{"formula": "cubic cerium dioxide", "xc": "revPBE", "mean atomic volume [Å3/atom]": 13.9, "observed": "volume 13.19 Å³/atom (295 K, diffraction)"}